Task: estimate the OFR2 result for Y₆Ge₃Se₂S (space group #12).
Answer: mean atomic volume 23.8 Å3/atom

Task: estimate the DFT-PBEsol result for Li2HfO3 (space group Cmmm).
Answer: mean atomic volume 10.5 Å3/atom

Q: What does DFT-r2SCAN give for ordered Al₀.₂Ga₀.₈N (space group #87)?
A: The mean atomic volume is 9.2 Å3/atom.

Q: What does DFT (LDA) give for MgAl₂Se₄ (space group #121) (+1.5% biaxial strain parallel to (001))?
A: The mean atomic volume is 24.3 Å3/atom.

In the lab, YTaO4 (P2/c) at ambient pressure shows a volume of 12.21 Å³/atom (diffraction).
Q: What does MACE-MPA-0 (machine-learned potential) give for fergusonite YTaO₄ (space group #15) (under 4.5 GPa)?
A: The mean atomic volume is 12.3 Å3/atom.

Q: What does SCAN give for ScInAl2N4 (space group P-4m2) (+1.6% biaxial strain in the (001) plane)?
A: The mean atomic volume is 12.7 Å3/atom.

Q: What does DFT-r2SCAN give for Ga2Al4N5P (space group P3m1) (+2.25% biaxial strain in the (11-20) plane)?
A: The mean atomic volume is 12.4 Å3/atom.

Q: What does DFT-r2SCAN give for Zn₂BiS (space group #166)?
A: The mean atomic volume is 20.3 Å3/atom.

When AuSn (P63/mmc) is measured, the volume is 22.35 Å³/atom (diffraction).
Q: What does WC give for AuSn (space group #139)?
A: The mean atomic volume is 22.6 Å3/atom.

Q: What does rigid-ion Morse (force field) give for Ba₂Sc₂O₅ (space group #12)?
A: The mean atomic volume is 16.7 Å3/atom.

Task: estimate the DFT-HSE06 result for Li₃TaSe₂Te₂ (space group #35).
Answer: mean atomic volume 33.7 Å3/atom

Task: estimate the DFT-r2SCAN result for CoPSe (space group #198).
Answer: mean atomic volume 14.5 Å3/atom

Task: estimate the PET-OMat-S (machine-learned potential) result for Hf₂Ru₃Ni (space group #166).
Answer: mean atomic volume 15.7 Å3/atom

Q: What does DFT (LDA) give for Cd₃ZnSe₂Te₂ (space group #38)?
A: The mean atomic volume is 28.9 Å3/atom.

Q: What does DFT-r2SCAN give for defect stannite ZnGa2Se4 (space group I-42m)?
A: The mean atomic volume is 24.0 Å3/atom.

As measured, SnO2 (P42/mnm) has a volume of 11.92 Å³/atom (diffraction).
Task: estimate the DFT-r2SCAN result for SnO₂ (space group #12).
Answer: mean atomic volume 12.8 Å3/atom